Within rev-vdW-DF2, TiTe2 (P63/mmc) is found to have an average volume per atom of 27 Å3/atom. When TiTe2 (P-3m1) is measured, the volume is 26.76 Å³/atom (diffraction). NbBaO3 (Pm-3m) (at p = 12 GPa) was studied in PET-OMat-S (machine-learned potential), where its incompressibility equals 215 GPa. Within DFT-LDA, AlBN2 (P3m1) is found to have a C13 of 107.4 GPa, a C33 of 660.3 GPa, a C44 of 133.0 GPa, a polycrystalline Poisson's ratio ν (Hill average) of 0.244, a hardness (Vickers, empirical estimate) of 24.03 GPa and an isotropic aggregate VP of 11.71 km s⁻¹. Al4Co5Si (P4/mmm) was studied in DFT-LDA, where its net spin moment equals 0.0 μB/atom.